{"compound": "beta-NaFeO2-type lithium gallium disulfide", "system": "(110) surface, 10.1 Å thick film", "method": "r²SCAN", "calculated E_g [eV]": 2.3, "experiment": "LiGaS2 (Pna21): optical gap = 4.02 eV (at 80 K, from a Tauc plot of absorption, on a single crystal)"}
{"compound": "YScN2", "space_group": "P4/mmm", "system": "C substituting for N (next to 4 Sc and 2 Y), 1 in 16", "method": "GGA-PBEsol", "substitutional energy [eV]": 3.9}
{"compound": "B2 ZrRu", "system": "(110) surface, 18.3 Å thick film", "method": "LDA", "N(E) within ~0.2 eV of E_F [states/eV per atom]": 0.530}
{"compound": "trigonal Sc2AlN3", "space_group": "P-3m1", "system": "(10-10) surface, 8.1 Å thick film", "method": "GGA-PBE", "surface energy σ [J/m^2]": 2.9}
{"compound": "cubic Sr2FeH6", "space_group": "Fm-3m", "system": "(111) surface, 4.3 Å thick film", "method": "SevenNet-l3i5 (machine-learned potential)", "surface energy σ [J/m^2]": 0.3}
{"compound": "tetragonal Ni2TlS2", "space_group": "I4/mmm", "system": "(101) surface, 3.6 Å thick film", "method": "GGA-PBEsol", "N(E) within ~0.2 eV of E_F [states/eV per atom]": 0.649}
{"compound": "β-gallium monoselenide", "system": "two-dimensional structure, 4 ML", "method": "PBE+D3", "calculated E_g [eV]": 1.1, "experiment": "GaSe (P63/mmc): optical gap = 3.3 eV (nanostructure, 1 layer, cathodoluminescence)"}
{"compound": "YF3", "space_group": "Pm-3m", "method": "LDA", "remark": "doubtful", "directionally averaged hole effective mass (harmonic mean) [m_e]": 4.440}
{"compound": "orthorhombic CrTaO4 (chromium(III) tantalate)", "space_group": "Cmmm", "method": "PET-OMat-S (machine-learned potential)", "bulk modulus K [GPa]": 204, "experiment": "CrTaO4 (alloy, P42/mnm): bulk modulus = 181 GPa"}
{"compound": "tetragonal Ga2InPAs2", "space_group": "I-4m2", "system": "(100) surface, 6.1 Å thick film", "method": "GGA-PBEsol", "average distance from each atom to its closest neighbor [Å]": 2.446, "film thickness t from the outermost nuclear positions [Å]": 4.710, "minimum atomic pair distance r_min [Å]": 2.356}
{"compound": "orthorhombic MgZn2O3", "space_group": "Pmm2", "system": "point defect Y_Mg, substituted fraction x = 1/8", "method": "r²SCAN", "lattice constant a [Å]": 3.269, "unit-cell parameter b [Å]": 9.771, "c-axis lattice parameter [Å]": 4.543, "doped-site bond distance d_avg, averaged over the 4 nearest neighbours [Å]": 2.136, "volume change per atom [%]": 2.459}
{"compound": "monoclinic W2Mo2S5Se3", "space_group": "Pm", "method": "HSE", "calculated E_g [eV]": 1.3}